First-principles data

* Li2S (space group Pnma, no. 62): PBE E_form -1.3 eV/atom [expt.: Li2S (Fm-3m): formation enthalpy = -441.4 kJ/mol (298 K)]
* NiK2Br6 (space group P-3m1, no. 164): r²SCAN+rVV10 E_form -1.0 eV/atom
* Cs2CoO3 (space group I212121): r²SCAN+U E_form -1.2 eV/atom
* CaEuO2 (space group R-3m): r²SCAN+rVV10 E_form -3.2 eV/atom
* InSb2S4Cl (space group C2/m): PBE E_form -0.5 eV/atom
* TiAlGe (space group Cmcm): r2SCAN E_form -0.4 eV/atom
* CuTi2O5 (space group C2/m): r2SCAN E_form -2.5 eV/atom
* PbGeS3 (space group P2_1/c, no. 14): PBE E_form -0.4 eV/atom
* Cr3GaLi4O8 (space group P2/m, no. 10): r²SCAN+U E_form -2.4 eV/atom
* FeMnSr2O6 (space group Fm-3m, no. 225): r²SCAN+U E_form -2.4 eV/atom
* TiVNi2Si2 (space group P21/m): r2SCAN E_form -0.7 eV/atom
* HgCl (space group I4/mmm, no. 139): r2SCAN E_form -0.7 eV/atom [expt.: formation enthalpy = -265 kJ/mol for Hg2Cl2 (298 K)]
* SnThBa2O6 (space group R-3, no. 148), spin polarisation off: r2SCAN E_form -3.1 eV/atom
* Al2Gd3CN3 (space group R3m, no. 160): r2SCAN E_form -1.1 eV/atom
* RhFeMn4 (space group Cmmm, no. 65): r2SCAN E_form -0.1 eV/atom
* SrMoO3 (space group Pm-3m): PBE E_form -2.4 eV/atom
* double perovskite MgBa2TeO6: r²SCANh E_form -2.5 eV/atom
* RuGd2LiO6 (space group P2_1/c, no. 14): r2SCAN E_form -2.7 eV/atom
* Cr2Al3Co3O12 (space group R3, no. 146): r2SCAN E_form -2.3 eV/atom
* HgNaF4 (space group I-4m2, no. 119): r2SCAN E_form -1.8 eV/atom
* Fe4Bi3YO12 (space group Pm, no. 6): r²SCAN+U E_form -1.8 eV/atom
* cubic perovskite PaKO3: r2SCAN E_form -3.4 eV/atom
* ordered USe0.5S0.5 (space group R-3m, no. 166): r2SCAN E_form -1.6 eV/atom
* Al5AgPd2La2 (space group Ibam, no. 72): r2SCAN E_form -0.7 eV/atom